First-principles data

At the WC level, Hf3Pt2NiAl3 (P-62m) shows a density of states within about 0.4 eV of the Fermi energy of 0.379 states/eV per atom. At the PET-OMat-S (machine-learned potential) level, Mg4Hf3ZrRh4Ga4 (P-43m) shows an incompressibility of 117 GPa. According to AK13, ordered Ge0.75Si0.25 (Cm) has a calculated maximum gap around the Fermi energy of 1.188 eV and a calculated electronic gap between occupied and empty levels of 1.188 eV. At the DFT-r2SCAN level, α-Mg2C3 shows a unit-cell edge length a of 5.264 Å, a cell parameter along the b axis of 6.402 Å and a unit cell dimension c of 3.717 Å. Measurements on it find a = 5.279 Å (powder X-ray diffraction, on the paper's own axes). According to r2SCAN+D3(BJ), the zirconium vanadium sulfide Zr3VS8 (R-3m) has a unit-cell edge length a of 7.175 Å, a unit cell dimension c of 17.81 Å, a mass density of 3.646 g/cm3, a mean nearest-neighbor separation of 2.472 Å and a mean interlayer d-spacing of 5.935 Å. At the r2SCAN+SOC level, a substitutional Cu impurity at the Ru site (CuRu) in Mo-Ru compound Mo3Ru (Pm-3n) (1/8 substitution) shows an energy of substitution of 0.47 eV. According to OFR2, Zr3TiNb2Sn2Pb (Amm2) (remark: doubtful: it includes the strain energy of another functional's geometry) has a ΔH_f of -0.25 eV atom⁻¹. According to DFT-r2SCAN, ordered Ca2Pb3As3O12Br0.5Cl0.5 (P-3) has a ΔH_f of -1.91 eV atom⁻¹. According to r2SCAN+D3(BJ), the Ca-La-Rh-Sn compound CaLaRh2Sn4 (P-1) has a density of states within about 0.4 eV of the Fermi energy of 0.384 states/eV per atom. At the DFT-r2SCAN level, Ta substituting for Ba in trigonal BaSi2 (P-3m1) (16.7% Ta) shows a density of states within about 0.4 eV of the Fermi energy of 0.434 states/eV per atom. At the DFT-r2SCAN level, ordered Hf0.5Ti0.5TaGe (I4mm) shows a unit-cell edge length a of 3.827 Å, a unit cell dimension c of 14.47 Å, a mass density of 11.49 g/cm3, a mean nearest-neighbor separation of 2.699 Å and a separation of the closest pair of atoms of 2.681 Å. At the evGW0@r2SCAN level, Ge4Se3Te (Pm) shows a calculated maximum gap around the Fermi energy of 1.022 eV and a calculated electronic gap between occupied and empty levels of 1.022 eV. At the DFT-PBEsol level, the (110) surface of WGeAs (C2/m) (12.1 Å film) shows a work function of 4.91 eV. At the rSCAN level, a neutral Rh vacancy (4-fold site) in Rh5NiS8 (I-4m2) (28-atom cell) shows a density of states within about 0.4 eV of the Fermi energy of 0.650 states/eV per atom. At the DFT-PBEsol level, the (100) surface of Ag2CuPS4 (I-4) (8.3 Å film) shows an electron affinity of 4.29 eV. According to DFT-HSE06, the (10-10) face of Mg-Mn-Ga compound Mg6MnGa2 (P-62m) (d_slab = 13.9 Å) (remark: not the ground state) has a work function of 3.83 eV.